First-principles data

CrTiO4 (P2/c)
functional: GGA-PBE
ρ_calc: 4.08 g/cm^3
cohesive energy (E_coh): 6.06 eV per atom
electronic DOS g(EF): 0.16 per eV per atom

ordered Sr0.5Ca0.5 (Fd-3m)
functional: r²SCAN
net magnetization: 0.20 μ_B/atom

GaNb4Te4Se4 (F-43m)
functional: GGA-PBE
atomic volume: 26.0 Å³ per atom

TiMn2 (Fd-3m)
functional: GGA-PBE
B0: 198 GPa

Ta3AlC2 MAX phase
functional: r²SCAN
atomic volume: 13.2 Å³ per atom
lab value: volume = 13.18 Å³/atom (293 K, diffraction)

Li2PdO2 (Immm)
functional: GGA-PBE
ρ_calc: 4.76 g/cm^3
ΔE vs. competing phases: -35 meV/atom
cohesive energy (E_coh): 4.00 eV per atom
lab value: density = 4.85 g/cm³ (Li2CuO2 type, single crystal, X-ray density, single-crystal X-ray diffraction)

KScSn2S6 (C2/m)
functional: r2SCAN+rVV10
ρ_calc: 3.13 g/cm^3
ΔE vs. competing phases: 11 meV/atom
cohesive energy (E_coh): 4.18 eV per atom

Co2NiRh (I-4)
functional: r²SCAN
ρ_calc: 9.94 g/cm^3
cohesive energy (E_coh): 4.86 eV per atom
electronic DOS g(EF): 0.919 per eV per atom

PtAuZn2 (P4/mmm)
functional: GGA-PBE
formation energy: -0.38 eV per atom

MnNbF6 (P-1), transition: Néel
functional: r2SCAN fit to orders
T_N^MF (total-energy mapping): 66 K
paramagnetic Curie temperature θp by total-energy mapping of magnetic orders: -28 K
magnon band width W_mag (fit to spin configurations): 34 meV
spin-wave speed c from a spin model fitted to the energies of magnetic orderings: 2.3 km/s

LiV2F7 (C2/c)
functional: r2SCAN+rVV10
ρ_calc: 3.62 g/cm^3
ΔE vs. competing phases: 32 meV/atom
cohesive energy (E_coh): 5.03 eV per atom

Mn3FeH (P4/mmm)
functional: r²SCAN
ρ_calc: 6.55 g/cm^3
cohesive energy (E_coh): 3.31 eV per atom
electronic DOS g(EF): 0.512 per eV per atom

Li6Rh2ZnGe (Amm2)
functional: GGA-PBE
atomic volume: 15.1 Å³ per atom

Ba2Mn2BiAs3 (Imm2)
functional: r²SCAN
ρ_calc: 6.21 g/cm^3
ΔE vs. competing phases: 25 meV/atom
cohesive energy (E_coh): 3.61 eV per atom

Cs4AuTlSn3 (Cc)
functional: GGA-PBE
atomic volume: 45.4 Å³ per atom

LiZrSn (P63/mmc), non-spin-polarized
functional: r²SCAN
shear elastic modulus: 60 GPa
elastic modulus (E): 146 GPa

Ca2Ni5B4 (C2/m)
functional: r²SCAN
atomic volume: 11.9 Å³ per atom

Y9Cu (P4/mmm)
functional: r²SCAN
net magnetization: 0.13 μ_B/atom

Fe5Sc3O12 (P1)
functional: r²SCAN
ρ_calc: 4.71 g/cm^3
ΔE vs. competing phases: 62 meV/atom
cohesive energy (E_coh): 5.91 eV per atom

Ti2MnCo (Fm-3m)
functional: r²SCAN
shear elastic modulus: 97.2 GPa
elastic modulus (E): 248 GPa

BaGe2S4 (C2)
functional: HSE06
calculated energy band gap: 2.49 eV

BaSiTeO6 (P312)
functional: HSEsol
formation energy: -2.26 eV per atom

NaNiH3 (Pm-3m)
functional: r²SCAN
cohesive energy (E_coh): 2.77 eV per atom

Lu2N2(CN2)3 (P6/mmm)
functional: r2SCAN+D3
ρ_calc: 4.51 g/cm^3
ΔE vs. competing phases: 10 meV/atom

NaFeO2·H2O (P212121)
functional: r2SCAN+rVV10
formation energy: -1.48 eV per atom

K2BiScTe4 (P2/m)
functional: HSE06
calculated direct band gap: 2.12 eV
ρ_calc: 5.01 g/cm^3
ΔE vs. competing phases: 5 meV/atom

CaCo3O6 (P-6)
functional: r2SCAN+U
highest magnetic moment on any atom: 0.37 μ_B
magnetisation μ0M: 0.00 T
FM stabilisation energy against the most favourable competing order: -1 meV per magnetic atom

K5Cu4O9 (Immm)
functional: r²SCAN
calculated energy band gap: 1.08 eV

CoMnSe2 (Cm)
functional: r²SCAN
atomic volume: 20.7 Å³ per atom

Na2CuV2F14 (P-1)
functional: r2SCAN+U+rVV10
atomic volume: 12.6 Å³ per atom

Sr2ZrTiO6 (P21/c)
functional: r²SCAN
formation energy: -3.51 eV per atom

Na4CuO4 (I4/m)
functional: r2SCAN+rVV10
remark: the magnetic order is undecided
net magnetization: 0.11 μ_B/atom